DFT results

At the r2SCAN level, AlCr₂TiC₂ (#194) shows a frequency-pressure slope of the highest phonon mode of 4.1 cm-1/GPa, a mode Grüneisen parameter of the highest-frequency phonon of 1.02, a min. Grüneisen γ (modes ≥ 50 cm-1) of 0.89 and a B0 of 166 GPa.
At the r2SCAN+rVV10 level, zinc-blende ZnTe shows a frequency-pressure slope of the highest phonon mode of 5.9 cm-1/GPa, a mode Grüneisen parameter of the highest-frequency phonon of 1.72, a min. Grüneisen γ (modes ≥ 50 cm-1) of 1.72 and a B0 of 52 GPa. When it is measured, the bulk modulus is 50.6 GPa (zinc blende (ZnTe-I), powder, high-pressure XRD).
According to r2SCAN, orthorhombic CdP₂ has a frequency-pressure slope of the highest phonon mode of 6.5 cm-1/GPa, a mode Grüneisen parameter of the highest-frequency phonon of 0.87, a min. Grüneisen γ (modes ≥ 50 cm-1) of -0.8 and a B0 of 62 GPa.
According to r2SCAN+U, AlFeF₅ (#71) has a frequency-pressure slope of the highest phonon mode of 11.0 cm-1/GPa, a mode Grüneisen parameter of the highest-frequency phonon of 1.70, a min. Grüneisen γ (modes ≥ 50 cm-1) of -0.03 and a B0 of 109 GPa.
According to r2SCAN, SrMgSn (Pnma) has a frequency-pressure slope of the highest phonon mode of 7.5 cm-1/GPa, a mode Grüneisen parameter of the highest-frequency phonon of 1.27, a min. Grüneisen γ (modes ≥ 50 cm-1) of 0.7 and a B0 of 39 GPa.
At the r2SCAN level, hexagonal Mn3Sn (P63/mmc) shows a frequency-pressure slope of the highest phonon mode of 5.1 cm-1/GPa, a mode Grüneisen parameter of the highest-frequency phonon of 1.70, a min. Grüneisen γ (modes ≥ 50 cm-1) of 0.8 and a B0 of 76 GPa. As measured, it has a bulk modulus of 64.5 GPa (hexagonal kagome, antiferromagnetic, single crystal, 300 K, resonant ultrasound spectroscopy).
According to r2SCAN, Pt₂Si (#139) has a frequency-pressure slope of the highest phonon mode of 3.6 cm-1/GPa, a mode Grüneisen parameter of the highest-frequency phonon of 2.46, a min. Grüneisen γ (modes ≥ 50 cm-1) of 1.95 and a B0 of 225 GPa.
According to r2SCAN, Sc₃S₄ (#12) has a frequency-pressure slope of the highest phonon mode of 5.8 cm-1/GPa, a mode Grüneisen parameter of the highest-frequency phonon of 1.16, a min. Grüneisen γ (modes ≥ 50 cm-1) of 0.54 and a B0 of 69 GPa.
According to r2SCAN, Mn₂La₂O₃Se₂ (#139) has a frequency-pressure slope of the highest phonon mode of 2.9 cm-1/GPa, a mode Grüneisen parameter of the highest-frequency phonon of 0.49, a min. Grüneisen γ (modes ≥ 50 cm-1) of -1.17 and a B0 of 77 GPa.
According to r2SCAN, MoSr₃O₆ (#14) has a frequency-pressure slope of the highest phonon mode of 5.5 cm-1/GPa, a mode Grüneisen parameter of the highest-frequency phonon of 0.84, a min. Grüneisen γ (modes ≥ 50 cm-1) of 0.3 and a B0 of 116 GPa.
According to r2SCAN+rVV10, chalcopyrite SnZnAs₂ (#122) has a frequency-pressure slope of the highest phonon mode of 6.6 cm-1/GPa, a mode Grüneisen parameter of the highest-frequency phonon of 1.78, a min. Grüneisen γ (modes ≥ 50 cm-1) of -1.7 and a B0 of 65 GPa.
At the r2SCAN level, Sn₂Mg₆Si (#71) shows a frequency-pressure slope of the highest phonon mode of 9.2 cm-1/GPa, a mode Grüneisen parameter of the highest-frequency phonon of 1.55, a min. Grüneisen γ (modes ≥ 50 cm-1) of 0.6 and a B0 of 50 GPa.
At the r2SCAN level, half-Heusler ZnNiSb shows a frequency-pressure slope of the highest phonon mode of 4.2 cm-1/GPa, a mode Grüneisen parameter of the highest-frequency phonon of 2.21, a min. Grüneisen γ (modes ≥ 50 cm-1) of 2.21 and a B0 of 111 GPa.
At the r2SCAN+U level, AlCoAg₂F₇ (#2) shows a frequency-pressure slope of the highest phonon mode of 7.6 cm-1/GPa, a mode Grüneisen parameter of the highest-frequency phonon of 0.96 and a B0 of 78 GPa.
According to r2SCAN, CdCu₂SiTeS₃ (#8) has a frequency-pressure slope of the highest phonon mode of 8.5 cm-1/GPa, a mode Grüneisen parameter of the highest-frequency phonon of 1.26, a min. Grüneisen γ (modes ≥ 50 cm-1) of -1.7 and a B0 of 71 GPa.
At the r2SCAN+U level, MgV4O9 (P4/n) shows a frequency-pressure slope of the highest phonon mode of -0.5 cm-1/GPa, a mode Grüneisen parameter of the highest-frequency phonon of -0.04, a min. Grüneisen γ (modes ≥ 50 cm-1) of -0.12 and a B0 of 75 GPa.
At the r2SCAN level, Y₃LaS₆ (#11) shows a frequency-pressure slope of the highest phonon mode of 5.8 cm-1/GPa, a mode Grüneisen parameter of the highest-frequency phonon of 1.25, a min. Grüneisen γ (modes ≥ 50 cm-1) of -0.1 and a B0 of 74 GPa.
According to r2SCAN, stannite ZnCu₂SiSe₄ has a frequency-pressure slope of the highest phonon mode of 6.0 cm-1/GPa, a mode Grüneisen parameter of the highest-frequency phonon of 1.08, a min. Grüneisen γ (modes ≥ 50 cm-1) of -1.2 and a B0 of 72 GPa.
According to r2SCAN, beta-Mo₂HfO₈ has a frequency-pressure slope of the highest phonon mode of -0.5 cm-1/GPa, a mode Grüneisen parameter of the highest-frequency phonon of -0.05 and a B0 of 98 GPa.
At the r2SCAN level, AgPd₂Ca₂ (#71) shows a frequency-pressure slope of the highest phonon mode of 6.5 cm-1/GPa, a mode Grüneisen parameter of the highest-frequency phonon of 2.04, a min. Grüneisen γ (modes ≥ 50 cm-1) of 0.5 and a B0 of 68 GPa.
At the r2SCAN level, Zr₆ScN₈ (#225) shows a frequency-pressure slope of the highest phonon mode of 3.9 cm-1/GPa, a mode Grüneisen parameter of the highest-frequency phonon of 1.52, a min. Grüneisen γ (modes ≥ 50 cm-1) of 0.55 and a B0 of 239 GPa.
At the r2SCAN level, TiIr (P4/mmm) shows a frequency-pressure slope of the highest phonon mode of 2.6 cm-1/GPa, a mode Grüneisen parameter of the highest-frequency phonon of 3.25, a min. Grüneisen γ (modes ≥ 50 cm-1) of 2.92 and a B0 of 245 GPa.
According to r2SCAN+rVV10, In₂TeS₂ (#109) has a frequency-pressure slope of the highest phonon mode of 9.3 cm-1/GPa, a mode Grüneisen parameter of the highest-frequency phonon of 0.53, a min. Grüneisen γ (modes ≥ 50 cm-1) of 0.0 and a B0 of 20 GPa.
At the r2SCAN+U level, Cs2KCrF6 (Fm-3m) shows a frequency-pressure slope of the highest phonon mode of 9.9 cm-1/GPa, a mode Grüneisen parameter of the highest-frequency phonon of 0.77, a min. Grüneisen γ (modes ≥ 50 cm-1) of 0.34 and a B0 of 41 GPa.
At the r2SCAN level, Pd₂V (#71) shows a frequency-pressure slope of the highest phonon mode of 2.7 cm-1/GPa, a mode Grüneisen parameter of the highest-frequency phonon of 2.16, a min. Grüneisen γ (modes ≥ 50 cm-1) of 2.0 and a B0 of 177 GPa.
According to r2SCAN, SnCu₆O₈ (#225) has a frequency-pressure slope of the highest phonon mode of 5.9 cm-1/GPa, a mode Grüneisen parameter of the highest-frequency phonon of 1.51, a min. Grüneisen γ (modes ≥ 50 cm-1) of -1.4 and a B0 of 151 GPa.
According to r2SCAN, Cu₃Ti₂ (#129) has a frequency-pressure slope of the highest phonon mode of 3.1 cm-1/GPa, a mode Grüneisen parameter of the highest-frequency phonon of 1.44, a min. Grüneisen γ (modes ≥ 50 cm-1) of 1.3 and a B0 of 150 GPa.
According to r2SCAN, Zn₄SeS₃ (#160) has a frequency-pressure slope of the highest phonon mode of 5.5 cm-1/GPa, a mode Grüneisen parameter of the highest-frequency phonon of 1.22, a min. Grüneisen γ (modes ≥ 50 cm-1) of -1.0 and a B0 of 75 GPa.
According to r2SCAN, rutile MgF₂ (#136) has a frequency-pressure slope of the highest phonon mode of 7.2 cm-1/GPa, a mode Grüneisen parameter of the highest-frequency phonon of 1.46, a min. Grüneisen γ (modes ≥ 50 cm-1) of -5.9 and a B0 of 105 GPa. In the lab, MgF2 (P42/mnm) shows a bulk modulus of 101.6 GPa (rutile, isothermal, converted from adiabatic, ultrasonic).
According to r2SCAN, IrPdBaO₆ (#149) has a frequency-pressure slope of the highest phonon mode of 4.7 cm-1/GPa, a mode Grüneisen parameter of the highest-frequency phonon of 0.64, a min. Grüneisen γ (modes ≥ 50 cm-1) of -0.39 and a B0 of 94 GPa.
According to r2SCAN+rVV10, InGeSe (#166) has a frequency-pressure slope of the highest phonon mode of 5.7 cm-1/GPa, a mode Grüneisen parameter of the highest-frequency phonon of 0.66, a min. Grüneisen γ (modes ≥ 50 cm-1) of 0.49 and a B0 of 32 GPa.
At the r2SCAN level, Ta₂MgO₆ (#150) shows a frequency-pressure slope of the highest phonon mode of 4.0 cm-1/GPa, a mode Grüneisen parameter of the highest-frequency phonon of 0.94, a min. Grüneisen γ (modes ≥ 50 cm-1) of -0.66 and a B0 of 208 GPa. In the lab, Ta2MgO6 (P42/mnm) shows a bulk modulus of 205.8 GPa (powder, high-pressure synchrotron X-ray diffraction).